Computed values

According to WC, W3VMn8 (space group P3m1) has a DOS within ~0.4 eV of EF of 1.349 states/eV per atom.
According to optPBE-vdW, FeCo2Ni9 (space group P4/mmm) (at 2 GPa) has a DOS within ~0.4 eV of EF of 1.292 states/eV per atom, a spin polarization near EF of -70.93 % and a highest spin moment of any atom of 2.797 μ_B.
According to DFT-r2SCAN, CrHgO2 (space group R-3m) (spins up-down-up-down) has a DOS within ~0.4 eV of EF of 0.552 states/eV per atom, a highest spin moment of any atom of 2.466 μ_B and a relative energy (ferromagnetic start = 0) of 103.8 meV per Cr atom.
At the DFT-r2SCAN level, LiNi5 (space group R32) (spins ferromagnetic) shows a DOS within ~0.4 eV of EF of 1.052 states/eV per atom, a spin polarization near EF of -72.21 % and a highest spin moment of any atom of 0.760 μ_B.
According to DFT-r2SCAN, Sc6TeSe4 (space group C2/m) has a DOS within ~0.4 eV of EF of 0.629 states/eV per atom.
According to DFT-r2SCAN, Ni4Cu5Sn3 (space group P3m1) (+1% biaxial strain in the (11-20) plane, other dimensions held) has a DOS within ~0.4 eV of EF of 0.462 states/eV per atom, a ΔE vs. the undeformed cell of 2.786 meV atom⁻¹ and a mean in-plane stress σ∥ (positive = tensile) of 3.263 GPa.
According to DFT-PBEsol, LiSe2 (space group Pa-3) has a DOS within ~0.4 eV of EF of 0.807 states/eV per atom.
According to DFT-PBEsol, TiRuP2O8 (space group Amm2) has a DOS within ~0.4 eV of EF of 0.309 states/eV per atom.
According to TASK, LaB6 (space group P4/mmm) (on the lattice of PuB6) has a DOS within ~0.4 eV of EF of 0.115 states/eV per atom.
At the TM level, ZrTi2PdNi3P4 (space group Pm) shows a DOS within ~0.4 eV of EF of 0.437 states/eV per atom.
According to WC, Ba3SrFe2Se9 (space group P3m1) (remark: not the ground state) has a DOS within ~0.4 eV of EF of 0.675 states/eV per atom and a highest spin moment of any atom of 2.926 μ_B.
According to DFT-PBEsol, TiMo3S2Se4Te2 (space group P3m1) has a DOS within ~0.4 eV of EF of 0.327 states/eV per atom.
At the DFT (LDA) level, IrMn (space group P4/mmm) (+1.5% biaxial strain in the (001) plane) shows a DOS within ~0.4 eV of EF of 0.985 states/eV per atom, a highest spin moment of any atom of 1.722 μ_B, a magnetocrystalline anisotropy energy E_MCA (positive favors an easy axis) of 0.324 meV atom⁻¹, a uniaxial magnetocrystalline anisotropy constant Ku (positive for easy axis) of 4.165 MJ/m³, an orbital magnetic moment of the most magnetic element of 0.045 μ_B and a ΔE vs. the undeformed cell of 8.800 meV atom⁻¹.
According to DFT (LDA), Pt2Al (space group Pnma) has a DOS within ~0.4 eV of EF of 0.369 states/eV per atom.
At the OFR2 level, Au3AgIn3Sb2 (space group C2221) shows a DOS within ~0.4 eV of EF of 0.354 states/eV per atom.
At the AM05 level, V6CrOsRu4 (space group Immm) shows a DOS within ~0.4 eV of EF of 1.110 states/eV per atom.
According to HSE12s, Sc2IrNi2Pt (space group P-1) has a DOS within ~0.4 eV of EF of 0.599 states/eV per atom.
At the DFT (LDA) level, Co (space group Fm-3m) (spins parallel) shows a DOS within ~0.4 eV of EF of 1.134 states/eV per atom, a spin polarization near EF of -60.54 % and a highest spin moment of any atom of 1.650 μ_B. Experiment gives Co (cubic close-packed (fcc), nanocrystalline, Fm-3m) an ordered moment of 1.8 μB (film, 21.6 nm, for Co, 300 K, SQUID magnetometry).
At the mTASK level, SrFeCr2O8 (space group P-3m1) (+2% uniaxial strain along [11-20]) shows a DOS within ~0.4 eV of EF of 0.268 states/eV per atom, a spin polarization near EF of -99.96 % and a highest spin moment of any atom of 4.127 μ_B.
According to DFT-r2SCAN, FeSi5 (space group I4/mcm) has a DOS within ~0.4 eV of EF of 0.452 states/eV per atom, a Voigt–Reuss–Hill shear modulus of 58.96 GPa, a Hill Young's modulus EH of 156.1 GPa, a C11 of 274.2 GPa, a C12 of 74.33 GPa and a C13 of 69.86 GPa.
At the DFT (LDA) level, Ti2As (space group Pnma) (on the lattice of Ti2P) shows a DOS within ~0.4 eV of EF of 0.788 states/eV per atom.
At the DFT-r2SCAN level, Li2CaAsP (space group Fmm2) (I4mm order) shows a DOS within ~0.4 eV of EF of 0.108 states/eV per atom.
At the r2SCAN+D3(BJ)-ATM level, ordered Zr0.5Ti1.5B (space group P-1) (+0.75% biaxial strain in the (100) plane) shows a DOS within ~0.4 eV of EF of 0.694 states/eV per atom, a ΔE vs. the undeformed cell of 1.671 meV atom⁻¹ and a mean in-plane stress σ∥ (positive = tensile) of 2.499 GPa.
At the DFT-HSE06 level, TaCoSe5 (space group Cmcm) (+2.25% uniaxial strain along [100]) shows a DOS within ~0.4 eV of EF of 0.340 states/eV per atom.